DFT results

According to DFT (PBEsol), AgLiNi₄Zr₄ in P4/m, no. 83 has a formation energy from the elements of -0.34 eV per atom.

At the DFT (PBEsol) level, Au₂Pd₅Sb in I4/mmm, no. 139 shows a formation energy from the elements of -0.28 eV per atom.

At the PET-OMat-S (machine-learned potential) level, Hf₃Sb in I4̄, no. 82 shows a formation energy from the elements of -0.36 eV per atom.

According to SevenNet-0 (machine-learned potential), YLuSc2In2O in Cmcm has a formation energy from the elements of -1.21 eV per atom.

According to rev-vdW-DF2, Bi₃SbSe₈ in P1, no. 1 has a formation energy from the elements of -0.25 eV per atom.

According to hybrid DFT (HSE06), Cd₂Ag₃CuGe₂S₄Se₄ in C2, no. 5 has a formation energy from the elements of -0.43 eV per atom.

According to r²SCAN+rVV10, Ta4V4Fe3Co in P4/nbm has a formation energy from the elements of 0.09 eV per atom.

At the SevenNet-0 (machine-learned potential) level, BiMgRb in P4/nmm, no. 129 shows a formation energy from the elements of -0.47 eV per atom.

According to r²SCAN+rVV10, Cd3Zn2S2Te3 in Imm2 (remark: doubtful: it includes the strain energy of another functional's geometry) has a formation energy from the elements of -0.63 eV per atom.

According to r²SCAN+SOC, In₃Pd₄Mg₂ in P3̄m1, no. 164 (remark: doubtful: it includes the strain energy of another functional's geometry) has a formation energy from the elements of -0.59 eV per atom.

At the DFT (r2SCAN) level, NiB in Pnma shows a formation energy from the elements of -0.24 eV per atom. In the lab, NiB (Cmcm) shows a formation enthalpy of -46 kJ/mol (quoted from thermochemical reference data).

At the r²SCAN+SOC level, ZnCdS₂ in P4̄m2, no. 115 (remark: doubtful: it includes the strain energy of another functional's geometry) shows a formation energy from the elements of -0.89 eV per atom.

At the hybrid DFT (HSE06) level, Pt₂B in P6₃/mmc, no. 194 (remark: doubtful: it includes the strain energy of another functional's geometry) shows a formation energy from the elements of -0.27 eV per atom.

According to BEEF-vdW, In₆AuNi₂Pd in Pm, no. 6 (remark: doubtful: it includes the strain energy of another functional's geometry) has a formation energy from the elements of -0.15 eV per atom.

At the DFT (r2SCAN) level, Ag₂CuSn₃ in R3̄c, no. 167 shows a formation energy from the elements of 0.10 eV per atom.

At the SevenNet-0 (machine-learned potential) level, Bi₂Zr₆Mg in P6̄2m, no. 189 shows a formation energy from the elements of -0.14 eV per atom.

At the DFT (r2SCAN) level, La2AgSn2 in P4/mbm shows a formation energy from the elements of -0.68 eV per atom.

At the PET-OMat-S (machine-learned potential) level, Cd₂Ag₃LiGe₂Se₆Te₂ in P1, no. 1 shows a formation energy from the elements of -0.38 eV per atom.

According to SevenNet-l3i5 (machine-learned potential), Ni₅Cr in P6̄2m, no. 189 has a formation energy from the elements of -0.07 eV per atom.

According to DFT (PBEsol), Al₂SrGe₂O₈ in P3̄, no. 147 has a formation energy from the elements of -2.45 eV per atom.

According to hybrid DFT (HSE06), Al₂Cu₃NiHf₂ in P3m1, no. 156 (remark: doubtful: it includes the strain energy of another functional's geometry) has a formation energy from the elements of -0.41 eV per atom.

According to PET-OMat-S (machine-learned potential), RhZr₈ in I4/mmm, no. 139 has a formation energy from the elements of -0.12 eV per atom.

At the TM level, V4GaC3 in P63/mmc (remark: doubtful: it includes the strain energy of another functional's geometry) shows a formation energy from the elements of -0.62 eV per atom.

At the DFT (PBEsol) level, Ge₆TeSeS₄ in Cm, no. 8 shows a formation energy from the elements of -0.24 eV per atom.

At the DFT (LDA) level, CuMg₂Ca₂Se₅ in Imm2, no. 44 (remark: doubtful: it includes the strain energy of another functional's geometry) shows a formation energy from the elements of -1.25 eV per atom.

At the MACE-MPA-0 (machine-learned potential) level, Ba2Sb2As3P in P1 shows a formation energy from the elements of -0.59 eV per atom.

At the DFT (PBEsol) level, AuPtCu₇ in Imm2, no. 44 shows a formation energy from the elements of -0.05 eV per atom.

According to DFT (r2SCAN), NiCo₂Y₃ in P4/mmm, no. 123 has a formation energy from the elements of -0.21 eV per atom.

According to r²SCAN+SOC, Ga₂IrSc in P2₁/m, no. 11 has a formation energy from the elements of -0.80 eV per atom.

According to rev-vdW-DF2, PdHf₂Si₂ in C2/m, no. 12 (remark: doubtful: it includes the strain energy of another functional's geometry) has a formation energy from the elements of -0.89 eV per atom.

According to hybrid DFT (HSE06), Hf₂Co₄SiGe₃ in Amm2, no. 38 has a formation energy from the elements of -0.35 eV per atom.

At the hybrid DFT (HSE06) level, Al₃MnY₃Si₂ in P6̄2m, no. 189 (remark: not the ground state; doubtful: it includes the strain energy of another functional's geometry) shows a formation energy from the elements of -0.62 eV per atom.